compound; space group; case; method; result; experiment
monoclinic V₄CuO₁₁; #8; -; PBE+U; maximum atom-resolved spin moment 0.580 μB; -
HfTi2VS8; Pmmm; +2% biaxial strain in the (100) plane, other dimensions held; PBE; "maximum atom-resolved spin moment 1.029 μB; strain-induced change in total energy 8.379 meV/atom; average in-plane stress (σ_xx + σ_yy)/2 (tensile > 0) 3.131 GPa"; -
cobaltous chloride; -; 2D sheet, +2% uniaxial strain in its plane, at right angles to a shortest lattice vector; PBE+U; "maximum atom-resolved spin moment 2.682 μB; strain-induced change in total energy 1.362 meV/atom; σ_2D (uniaxial, tensile positive) 0.703 N/m"; -
Eu2PtGa10; I4/mmm; -; PBE+U; maximum atom-resolved spin moment 6.730 μB; -
rhombohedral nickelous oxide; #166; -; PBE; maximum atom-resolved spin moment 1.358 μB; ordered moment 2 μB (rhombohedral, for Ni, neutron diffraction)
orthorhombic Cu₂SeSO₈; #38; -3% biaxial strain in the (001) plane; PBEsol; "maximum atom-resolved spin moment 0.645 μB; strain-induced change in total energy 10.45 meV/atom; average in-plane stress (σ_xx + σ_yy)/2 (tensile > 0) -4.625 GPa"; -
orthorhombic V₃FeLi₂O₈; #36; -; r2SCAN; maximum atom-resolved spin moment 4.090 μB; -
orthorhombic FeCdRbF₆; #74; -; r2SCAN; maximum atom-resolved spin moment 4.260 μB; -
tetragonal BiPrTe₂Cl₂; #99; +1% uniaxial strain along [110]; HSE03; maximum atom-resolved spin moment 1.911 μB; -
monoclinic Co₃La₂Si₂; #14; -; PBE; maximum atom-resolved spin moment 0.280 μB; -
monoclinic MnMgOS; #8; +3.6% uniaxial strain along [100]; B3LYP; maximum atom-resolved spin moment 4.348 μB; -
ilmenite-type manganese metastannate; #148; -0.75% biaxial strain in the (0001) plane; PBE; "maximum atom-resolved spin moment 4.431 μB; strain-induced change in total energy 1.386 meV/atom; average in-plane stress (σ_xx + σ_yy)/2 (tensile > 0) -2.146 GPa"; -
rhombohedral bismuth iron oxide; #160; -; PBE+U; maximum atom-resolved spin moment 4.252 μB; BiFeO3 (R3c): ordered moment 3.9 μB (for Fe, give or take 0.2, including the spin that spreads onto neighbouring oxygen, at 5 K, by inelastic neutron scattering, on a single crystal)
orthorhombic Ni₂KF₇; #65; -; r2SCAN; maximum atom-resolved spin moment 2.090 μB; -
Ni3TeO6; R3; -1% biaxial strain in the (0001) plane; SCAN; maximum atom-resolved spin moment 1.676 μB; unstrained Ni3TeO6 (R3): ordered moment 1.93 μB (for Ni, 1.5 K, neutron powder diffraction)
tetragonal NiK₂O₂; #139; -; PW91; maximum atom-resolved spin moment 1.263 μB; -